First-principles data

Task: estimate the DFT-PBEsol result for a CaPbTe2(11-20) slab (space group R-3m) (9.0 Å film).
Answer: average distance from each atom to its closest neighbor 3.048 Å, film thickness (nucleus to nucleus) 7.015 Å and separation of the closest pair of atoms 3.029 Å

Task: estimate the DFT-PBEsol result for a neutral missing Ge atom (VGe) (site 12 of 15) in ordered Si0.0625Ge0.9375 (space group P3m1) (48-atom cell, Ge-rich) (remark: doubtful).
Answer: formation energy 2.2 eV

Q: What does EAM (force field) give for the (311) surface of Ru (space group Fm-3m) (11.5 Å film)?
A: The specific surface energy is 3.0 J/m².

Q: What does DFT-PBE give for an In2Al3As4Sb(11-20) slab (space group R3m) (4.3 Å film)?
A: The E_vac − E_CBM is 3.6 eV.

Q: What does DFT-PBEsol give for a neutral Si-on-Ge antisite in Sn2GeSi (space group R3m) (28-atom cell)?
A: The calculated highest occupied to lowest unoccupied eigenvalue gap is 0.000 eV.

Task: estimate the SCAN result for a neutral Mo-on-Te antisite (MoTe) (site 4 of 4) in Mo3ReTe8 (space group Pmm2) (24-atom cell, from the pure elements) (remark: doubtful: it includes the strain energy of another functional's geometry).
Answer: formation energy 4.3 eV

Q: What does DFT (r2SCAN) give for substitutional vanadium on the Ti site in half-Heusler TiPtSn (space group F-43m) (1 in 8)?
A: The net spin magnetisation per cell is 1 μB and the maximum local spin moment is 1.721 μB.

Q: What does DFT-PBE give for the (110) surface of zinc-blende GaP (space group F-43m) (7.7 Å film)?
A: The E_vac − E_VBM is 5.4 eV.
Experiment gives it an ionisation energy of 6.01 eV ((110) face).

Task: estimate the DFT (r2SCAN) result for Mg2SnZnO4 (space group Cmmm) (remark: doubtful: the gap is so narrow that the bands may be inverted).
Answer: electron effective mass m* 0.41 mₑ

Task: estimate the DFT-PBE result for a LiBaGaP2(100) slab (space group I-4m2) (4.0 Å film).
Answer: E_vac − E_CBM 2.6 eV

Task: estimate the Stillinger-Weber (force field) result for a wurtzite GaN(10-10) slab (11.0 Å film).
Answer: specific surface energy 2.1 J/m²

Task: estimate the DFT-PBE result for substitutional F on the O site (FO) (5-fold site) in Li7BiO6 (space group R3) (1 in 12).
Answer: net spin magnetisation per cell 0.994 μB and maximum local spin moment 0.177 μB

Q: What does DFT-PBEsol give for a neutral missing Sn atom (VSn) (site 4 of 4) in SnC (space group P63mc) (48-atom cell) (remark: doubtful: the moment doesn't fit the electron count, so bands are partly filled on this k-mesh)?
A: The net spin magnetisation per cell is 2.862 μB and the maximum local spin moment is 0.450 μB.

Task: estimate the DFT (LDA) result for a Ti2NbN3(110) slab (space group I4/mmm) (4.3 Å film).
Answer: calculated E_g 0.0 eV

Task: estimate the DFT (r2SCAN) result for substitutional S on the Cl site (SCl) in ZrPCl (space group P3m1) (under +0.8% of biaxial strain in the (0001) plane, 1 in 9).
Answer: calculated widest gap in the density of states around E_F 1.657 eV and calculated highest occupied to lowest unoccupied eigenvalue gap 0.000 eV

Q: What does PET-MAD-S 1.6 (machine-learned potential) give for Ca3Ag3As2P (space group P-6)?
A: The heat of formation is -0.9 eV atom⁻¹.